Simulation summary

At the PBEsol level, monoclinic GaAgSe$_{2}$O$_{8}$ [C2/m] shows a minimum optical phonon frequency ω$_{min}$ at the Γ point (imaginary modes negative) of 38.27 cm⁻¹.
At the PET-MAD-S 1.6 (machine-learned potential) level, orthorhombic SnCsH [Ama2] (+0.75% shear deformation between [010] and [100]) shows a minimum optical phonon frequency ω$_{min}$ at the Γ point (imaginary modes negative) of 32.79 cm⁻¹.
According to PBEsol, NbAl5 [P6322] has a minimum optical phonon frequency ω$_{min}$ at the Γ point (imaginary modes negative) of 123.9 cm⁻¹, a 300 K lattice-scattering resistivity in the basal plane of 79.29 μΩ-cm, a phonon-induced electrical resistivity in the c direction at 300 K of 60.30 μΩ-cm, an electron-phonon coupling parameter of 0.921 and an electron mean free path λ (300 K) of 3.080 nm.
According to MACE-MPA-0 (machine-learned potential), hexagonal NiNbSi [P$\bar{6}$2m] has a minimum optical phonon frequency ω$_{min}$ at the Γ point (imaginary modes negative) of 117.5 cm⁻¹.
At the PBEsol level, orthorhombic In$_{7}$N$_{3}$As$_{3}$Sb [Imm2] shows a minimum optical phonon frequency ω$_{min}$ at the Γ point (imaginary modes negative) of 24.16 cm⁻¹.
According to PBEsol, tetragonal AgNaBeSiSe$_{4}$ [I$\bar{4}$] (uniaxial strain ε = -2.4% along [110]) has a minimum optical phonon frequency ω$_{min}$ at the Γ point (imaginary modes negative) of 34.37 cm⁻¹, a mean high-frequency relative permittivity of 6.918 and a n$_{∞}$ (orientational average) of 2.630.
According to HSE06, tetragonal ScY$_{2}$Al [P4/mmm] has a minimum optical phonon frequency ω$_{min}$ at the Γ point (imaginary modes negative) of 102.9 cm⁻¹.
According to HSE06, tetragonal Au$_{4}$Pt$_{2}$Ba [I4/mmm] has a minimum optical phonon frequency ω$_{min}$ at the Γ point (imaginary modes negative) of 44.73 cm⁻¹.
According to PBEsol, La2Ge2Se [R-3m] (+1.5% shear strain between [0001] and [11-20]) has a minimum optical phonon frequency ω$_{min}$ at the Γ point (imaginary modes negative) of 92.79 cm⁻¹.
According to PBEsol, tetragonal InZnRh$_{2}$ [P4/mmm] (under biaxial strain of +2% in the (110) plane) has a minimum optical phonon frequency ω$_{min}$ at the Γ point (imaginary modes negative) of 113.2 cm⁻¹.
At the r2SCAN level, orthorhombic AlIn$_{4}$PAs$_{4}$ [Imm2] shows a minimum optical phonon frequency ω$_{min}$ at the Γ point (imaginary modes negative) of 46.38 cm⁻¹.
At the r²SCAN+D3(BJ) level, AlSBr [C2/m] shows a minimum optical phonon frequency ω$_{min}$ at the Γ point (imaginary modes negative) of 45.65 cm⁻¹.
According to PBEsol, trigonal In$_{2}$Au$_{2}$Sb [P$\bar{3}$m1] has a minimum optical phonon frequency ω$_{min}$ at the Γ point (imaginary modes negative) of 50.71 cm⁻¹.
At the Stillinger-Weber (force field) level, trigonal Zn$_{5}$CdSe$_{3}$Te$_{3}$ [P3m1] shows a minimum optical phonon frequency ω$_{min}$ at the Γ point (imaginary modes negative) of 30.63 cm⁻¹.
At the SevenNet-0+D3(BJ) (machine-learned potential) level, orthorhombic SiHF$_{3}$ [Cmc2$_{1}$] (at a pressure of 6 GPa) shows a minimum optical phonon frequency ω$_{min}$ at the Γ point (imaginary modes negative) of 45.50 cm⁻¹.
According to HSE06, chalcopyrite InAgTe$_{2}$ has a minimum optical phonon frequency ω$_{min}$ at the Γ point (imaginary modes negative) of 32.23 cm⁻¹.
At the r2SCAN level, orthorhombic Ir$_{4}$SrBaGe$_{4}$ [Cmmm] shows a minimum optical phonon frequency ω$_{min}$ at the Γ point (imaginary modes negative) of 74.44 cm⁻¹.
According to PET-OMat-S (machine-learned potential), YZn2Si [Amm2] has a minimum optical phonon frequency ω$_{min}$ at the Γ point (imaginary modes negative) of 73.26 cm⁻¹.
According to WC, cubic Cu$_{3}$Ta [Pm$\bar{3}$m] (lattice fixed to that of VCu$_{3}$) has a minimum optical phonon frequency ω$_{min}$ at the Γ point (imaginary modes negative) of 130.1 cm⁻¹.
According to PBEsol, monoclinic Sc$_{2}$Ge$_{2}$S$_{7}$ [C2/m] has a minimum optical phonon frequency ω$_{min}$ at the Γ point (imaginary modes negative) of -178.9 cm⁻¹.
At the PBEsol level, AgIn3As2S2 [P-4m2] (at 4.5 GPa) shows a minimum optical phonon frequency ω$_{min}$ at the Γ point (imaginary modes negative) of 17.06 cm⁻¹.
At the PET-MAD-S 1.6 (machine-learned potential) level, MgCdHg3S5 [R3m] (-3% biaxial strain in the (10-10) plane) shows a minimum optical phonon frequency ω$_{min}$ at the Γ point (imaginary modes negative) of 14.68 cm⁻¹.
At the r2SCAN level, orthorhombic In$_{3}$Au$_{6}$Nb$_{2}$Ta [Cmmm] shows a minimum optical phonon frequency ω$_{min}$ at the Γ point (imaginary modes negative) of 59.41 cm⁻¹.
At the LDA level, cubic AuLiTe [F$\bar{4}$3m] shows a minimum optical phonon frequency ω$_{min}$ at the Γ point (imaginary modes negative) of 105.2 cm⁻¹.
At the r2SCAN level, orthorhombic Ta$_{2}$O$_{5}$ [Cmmm] (at a pressure of 3 GPa) shows a minimum optical phonon frequency ω$_{min}$ at the Γ point (imaginary modes negative) of -25.43 cm⁻¹.
According to HSEsol, cubic SnTi$_{3}$ [Pm$\bar{3}$m] (uniaxial strain ε = +0.5% along [111]) has a minimum optical phonon frequency ω$_{min}$ at the Γ point (imaginary modes negative) of 130.9 cm⁻¹.
According to HSE06, tetragonal Hf$_{2}$CuSb$_{3}$ [P$\bar{4}$m2] has a minimum optical phonon frequency ω$_{min}$ at the Γ point (imaginary modes negative) of 61.40 cm⁻¹.
At the PET-MAD-S 1.6+D3(BJ) (machine-learned potential) level, rhombohedral ordered In$_{0.2}$Ga$_{0.8}$N [R3m] shows a minimum optical phonon frequency ω$_{min}$ at the Γ point (imaginary modes negative) of 67.57 cm⁻¹, a mean κ$_{lat}$ (T = 300 K) of 80.86 W/m·K, a phonon thermal conductivity κ$_{ph}$ in the plane normal to c at 300 K of 99.81 W/m·K, a lattice thermal conductivity in the c direction at 300 K of 42.95 W/m·K and a κ$_{l}$,avg (300 K, no isotope scattering) of 93.23 W/m·K. In experiments on In0.2Ga0.8N (alloy, P63mc), the thermal conductivity is 4.7 W/(m K) (film, doped, 125 nm, along c, 295 K, time-domain thermoreflectance).
At the r2SCAN level, tetragonal Cu$_{2}$SrSiSe$_{4}$ [I$\bar{4}$2m] shows a minimum optical phonon frequency ω$_{min}$ at the Γ point (imaginary modes negative) of 43.60 cm⁻¹.
According to r2SCAN, monoclinic Sb$_{3}$AlN$_{3}$As [Pm] has a minimum optical phonon frequency ω$_{min}$ at the Γ point (imaginary modes negative) of -112.3 cm⁻¹.
According to HSE06, WGe [P213] (-4.5% uniaxial strain along [111]) has a minimum optical phonon frequency ω$_{min}$ at the Γ point (imaginary modes negative) of 59.83 cm⁻¹.
According to HSE06, monoclinic PbSbO$_{2}$F [P2$_{1}$/m] has a minimum optical phonon frequency ω$_{min}$ at the Γ point (imaginary modes negative) of 37.09 cm⁻¹.